First-principles data

We ran PBEsol on VAgGa [P4/nmm] and found that its ρλ perpendicular to the c-axis is 9.471 10⁻¹⁶ Ω m², its ρλ along the c-axis is 102.9 10⁻¹⁶ Ω m², its Voigt-Reuss-Hill Poisson ratio ν_VRH is 0.317, its polycrystalline longitudinal sound velocity is 5.000 km/s, its isotropic aggregate V_S is 2.591 km/s and its Debye temperature derived from elastic moduli is 351.7 K.
When Cu₂AlBSe₄ [No. 82] is calculated with HSE06, the volume per atom is 19.4 Å^3/atom.
We ran HSE06 on HfAgZnIn [No. 99] (remark: without LO-TO splitting) and found that its highest Γ-point phonon frequency is 173 1/cm.
Measurements on CaTe (Fm-3m) find a volume of 31.93 Å³/atom (diffraction). When B2 CaTe is calculated with PBE0, the volume per atom is 30.0 Å^3/atom.
When SrCuN [No. 131] is calculated with PBEsol, the B_0 is 92 GPa.
We ran PBEsol on SrSnS3 [R-3c] and found that its electron band mass is 0.53 mₑ.
When Mg₃BeS₄ [No. 166] is calculated with HSE06 (remark: doubtful: it includes the strain energy of another functional's geometry), the ΔH_f is -1.27 eV/atom.
When RuCoPbO₆ [No. 149] is calculated with PBEsol, the net magnetic moment μ is 0.11 Bohr magnetons per atom.
We ran r2SCAN on CsCaP [No. 129] (at p = 2 GPa) and found that its wavenumber of the lowest-lying optical phonon at the Brillouin zone centre (negative if imaginary) is 56.24 1/cm, its direction-averaged optical dielectric constant is 5.366, its mean long-wavelength refractive index is 2.317 and its birefringence (n_e − n_o) is -0.001.
When Mg₂SnSiO₆ [No. 12] is calculated with PBEsol, the electron band mass is 0.32 mₑ.
When In₂Ga₃P₃Se₃ [No. 25] is calculated with SCAN+rVV10 (remark: doubtful: it includes the strain energy of another functional's geometry), the ΔH_f is -0.49 eV/atom.
When unstrained ZrN (Fm-3m) is measured, the volume is 11.99 Å³/atom (diffraction). When rock-salt ZrN [Fm-3m] (+0.8% biaxial strain in the (110) plane) is calculated with LDA, the volume per atom is 11.7 Å^3/atom.
When Ba₂Rh₂Si₃Ge₃ [No. 5] (uniaxially strained by -2.25% along [001], zero transverse strain) is calculated with PET-OMAD-S (machine-learned potential), the total energy per atom referenced to zero strain is 4.658 meV atom⁻¹ and the stress along the uniaxial loading direction (positive for tension) is -3.434 GPa.
When CsCdYF₆ [No. 149] is calculated with r2SCAN, the wavenumber of the lowest-lying optical phonon at the Brillouin zone centre (negative if imaginary) is 55.67 1/cm, the direction-averaged optical dielectric constant is 1.983, the mean long-wavelength refractive index is 1.408 and the birefringence (n_e − n_o) is -0.043.
We ran HSE06 on HfTiZnIn [P4mm] (+2.4% biaxial strain in the (001) plane) and found that its wavenumber of the lowest-lying optical phonon at the Brillouin zone centre (negative if imaginary) is 101.3 1/cm.
When Cs₅H₃F₂ [No. 12] (-1.2% isotropic strain within the (001) plane) is calculated with r2SCAN, the volume per atom is 29.3 Å^3/atom.
We ran rVV10 on SnSeTe [No. 164] (+3% isotropic strain within the (0001) plane) and found that its out-of-plane strain normal to (0001) is -4.350 %.
We ran HSE06 on TiAlN₂ [No. 141] and found that its near-Fermi-level density of states (DOS, window half-width ≈ 0.2 eV) is 0.203 states/eV per atom.
We ran r2SCAN+D3(BJ)-ATM on ordered Zr₀.₂₅Ti₀.₇₅C [No. 139] and found that its volume per atom is 10.9 Å^3/atom.
We ran rev-vdW-DF2 on CrB-type YGe and found that its volume per atom is 22.6 Å^3/atom.
When TeSeO₆ [No. 148] is calculated with r2SCAN (remark: without LO-TO splitting), the highest Γ-point phonon frequency is 794 1/cm.
When MgV₂O₆ [No. 12] (-1.2% axial strain in the [100] direction) is calculated with optB86b-vdW+U (remark: doubtful: a label or description may not fit the structure that was computed), the calculated band gap is 2.85 eV.
We ran PBE0 on LiZrPdIn [No. 216] and found that its calculated band gap is 1.44 eV.
We ran r2SCAN on MnAu5 [P-62m] (at 9 GPa) and found that its wavenumber of the lowest-lying optical phonon at the Brillouin zone centre (negative if imaginary) is 57.62 1/cm.
When AuLi2PSe4 [I-42m] is calculated with PBEsol (remark: doubtful), the electron band mass is 0.17 mₑ.
When beta-Al₂TiO₅ (+1% axial strain in the [001] direction) is calculated with rigid-ion Morse (force field) (remark: doubtful: it relaxed to a cell whose proportions differ from the given one's by over 8%), the volume per atom is 10.3 Å^3/atom.
We ran r2SCAN on B₄CO₄ [No. 82] and found that its wavenumber of the lowest-lying optical phonon at the Brillouin zone centre (negative if imaginary) is 487.0 1/cm.
When β-SrCN₂ is calculated with r2SCAN0, the calculated band gap is 5.24 eV.
When RbKNaSb [F-43m] is calculated with PBE0, the calculated band gap is 1.90 eV.
We ran HSE06 on Rb2Li2SSe [P4mm] (on the lattice of K2Li2SSe) and found that its calculated band gap is 3.95 eV.
When LiTiPdAl [No. 216] is calculated with PBEsol on HSE06 bands + SOC, the directionally averaged electron mobility at 300 K is 35.91 cm2/V·s and the directionally averaged hole mobility at 300 K is 55.35 cm2/V·s.
We ran HSE06 on NbP₂ [No. 12] (+0.5% isotropic strain within the (001) plane) (remark: doubtful: the cell isn't fully relaxed) and found that its volume per atom is 15.8 Å^3/atom.